How well do first-principles methods describe alpha-TiNI?

Volume
- calculated, LDA: 19.95 Å³/atom
- calculated, r2SCAN: 21.67 Å³/atom
- calculated, HSE06+D3: 19.67 Å³/atom
- calculated, PBE+D3(BJ): 20.43 Å³/atom
- calculated, r2SCAN+rVV10: 20.81 Å³/atom
- calculated, optB86b-vdW: 20.8 Å³/atom
- calculated, r2SCAN+D3: 20.78 Å³/atom
- calculated, rev-vdW-DF2: 20.84 Å³/atom
- calculated, vdW-DF3-opt2: 20.65 Å³/atom
- calculated, r2SCAN+D4: 21.06 Å³/atom
- calculated, PET-MAD-S 1.6+D3(BJ) (machine-learned potential): 20.44 Å³/atom
- lab: 20.68 Å³/atom (diffraction)